[HSE06 hybrid DFT] La4NbAs2Te [P2/m], using the La4SbAs2Te cell parameters: Poisson's ratio (Hill average) = 0.310, longitudinal speed of sound in a polycrystal = 3.623 km/s, transverse speed of sound in a polycrystal = 1.903 km/s, elastic Debye temperature = 200.1 K
[DFT (PBEsol)] HfPd7 [Fm-3m], pressurized to 3 GPa: Poisson's ratio (Hill average) = 0.346, longitudinal speed of sound in a polycrystal = 4.963 km/s, transverse speed of sound in a polycrystal = 2.410 km/s, elastic Debye temperature = 328.0 K
[DFT (PBEsol)] YFeC2 [Amm2]: Poisson's ratio (Hill average) = 0.291, longitudinal speed of sound in a polycrystal = 7.007 km/s, transverse speed of sound in a polycrystal = 3.804 km/s, elastic Debye temperature = 555.1 K
[DFT (PBEsol)] HfPdPb [F-43m]: Poisson's ratio (Hill average) = 0.315, longitudinal speed of sound in a polycrystal = 3.945 km/s, transverse speed of sound in a polycrystal = 2.051 km/s, elastic Debye temperature = 245.9 K
[vdW-DF] C15 NbCo2: Poisson's ratio (Hill average) = 0.292, longitudinal speed of sound in a polycrystal = 6.381 km/s, transverse speed of sound in a polycrystal = 3.456 km/s, elastic Debye temperature = 486.8 K [measured: Debye temperature 495 K (MgCu2 type, calorimetric, extrapolated to 0 K)]
[DFT (PBEsol)] Rb2MnI4 [I4/mmm] (remark: not the ground state): Poisson's ratio (Hill average) = 0.338, longitudinal speed of sound in a polycrystal = 2.301 km/s, transverse speed of sound in a polycrystal = 1.139 km/s, elastic Debye temperature = 110.0 K
[DFT (PBEsol)] TiGeO4 [Cmmm] (remark: doubtful: two programs disagree under PBEsol): Poisson's ratio (Hill average) = 0.272, longitudinal speed of sound in a polycrystal = 8.695 km/s
[DFT (PBEsol)] VNiSb [P63/mmc]: Poisson's ratio (Hill average) = 0.339, longitudinal speed of sound in a polycrystal = 5.259 km/s, transverse speed of sound in a polycrystal = 2.597 km/s, elastic Debye temperature = 356.1 K
[SG4] RhLi7 [Fm-3m]: Poisson's ratio (Hill average) = 0.326, longitudinal speed of sound in a polycrystal = 4.542 km/s, transverse speed of sound in a polycrystal = 2.308 km/s, elastic Debye temperature = 310.2 K
[DFT (PBEsol)] perovskite-type LaRh3B: Poisson's ratio (Hill average) = 0.329, longitudinal speed of sound in a polycrystal = 5.287 km/s, transverse speed of sound in a polycrystal = 2.668 km/s, elastic Debye temperature = 360.6 K
[r2SCAN meta-GGA] LaNiO6Br [P312] (remark: not the ground state; doubtful: two programs disagree under PBEsol): Poisson's ratio (Hill average) = 0.332, longitudinal speed of sound in a polycrystal = 6.233 km/s, transverse speed of sound in a polycrystal = 3.129 km/s, elastic Debye temperature = 448.4 K
[SG4] Nb6NiAu [Pm-3]: Poisson's ratio (Hill average) = 0.317, longitudinal speed of sound in a polycrystal = 5.525 km/s, transverse speed of sound in a polycrystal = 2.860 km/s, elastic Debye temperature = 373.4 K
[HSE03] NbSb [P213]: Poisson's ratio (Hill average) = 0.271, longitudinal speed of sound in a polycrystal = 5.365 km/s, transverse speed of sound in a polycrystal = 3.007 km/s, elastic Debye temperature = 368.6 K
[r2SCAN meta-GGA] MoCr4Mg [F-43m]: Poisson's ratio (Hill average) = 0.306, longitudinal speed of sound in a polycrystal = 6.993 km/s, transverse speed of sound in a polycrystal = 3.697 km/s, elastic Debye temperature = 522.1 K
[DFT (PBEsol)] Cs2ThBr6 [Fm-3m]: Poisson's ratio (Hill average) = 0.286, longitudinal speed of sound in a polycrystal = 1.905 km/s, transverse speed of sound in a polycrystal = 1.043 km/s, elastic Debye temperature = 102.7 K
[r2SCAN meta-GGA] Pb7SnSe8 [Fm-3m]: Poisson's ratio (Hill average) = 0.258, longitudinal speed of sound in a polycrystal = 3.422 km/s, transverse speed of sound in a polycrystal = 1.953 km/s, elastic Debye temperature = 209.8 K
[r2SCAN meta-GGA] BaSrScFeO6 [F-43m] (remark: not the ground state): Poisson's ratio (Hill average) = 0.246, longitudinal speed of sound in a polycrystal = 7.216 km/s, transverse speed of sound in a polycrystal = 4.186 km/s, elastic Debye temperature = 598.6 K
[r2SCAN meta-GGA] TaNi2 [Fd-3m]: Poisson's ratio (Hill average) = 0.310, longitudinal speed of sound in a polycrystal = 5.453 km/s, transverse speed of sound in a polycrystal = 2.863 km/s, elastic Debye temperature = 409.6 K
[HSE06 hybrid DFT] β-tungsten: Poisson's ratio (Hill average) = 0.293, longitudinal speed of sound in a polycrystal = 5.284 km/s, transverse speed of sound in a polycrystal = 2.858 km/s, elastic Debye temperature = 376.4 K [measured: W (Im-3m): Poisson's ratio 0.28 (bulk), transverse speed of sound 2.89 km/s (polycrystal, 295 K); W (Pm-3n): longitudinal speed of sound 4.907 km/s (film, picosecond ultrasonics); W (phase not stated): Debye temperature 400 K (limit as T approaches 0 K)]
[DFT (PBEsol)] Cs2TlCrF6 [Fm-3m]: Poisson's ratio (Hill average) = 0.335, longitudinal speed of sound in a polycrystal = 3.317 km/s, transverse speed of sound in a polycrystal = 1.653 km/s, elastic Debye temperature = 207.5 K
[HSE06 hybrid DFT] Rb2PdH6 [Fm-3m]: Poisson's ratio (Hill average) = 0.281, longitudinal speed of sound in a polycrystal = 2.833 km/s, transverse speed of sound in a polycrystal = 1.564 km/s, elastic Debye temperature = 199.7 K
[DFT (PBEsol)] LaPd4Ag [F-43m]: Poisson's ratio (Hill average) = 0.342, longitudinal speed of sound in a polycrystal = 4.411 km/s, transverse speed of sound in a polycrystal = 2.160 km/s, elastic Debye temperature = 276.5 K
[DFT-LDA] TaW2 [Fd-3m]: Poisson's ratio (Hill average) = 0.370, longitudinal speed of sound in a polycrystal = 4.671 km/s, transverse speed of sound in a polycrystal = 2.120 km/s, elastic Debye temperature = 278.3 K
[r2SCAN meta-GGA] Pd3Se4 [Fd-3m], using the Mn3Se4 cell parameters: Poisson's ratio (Hill average) = 0.391, longitudinal speed of sound in a polycrystal = 3.747 km/s, transverse speed of sound in a polycrystal = 1.588 km/s, elastic Debye temperature = 190.6 K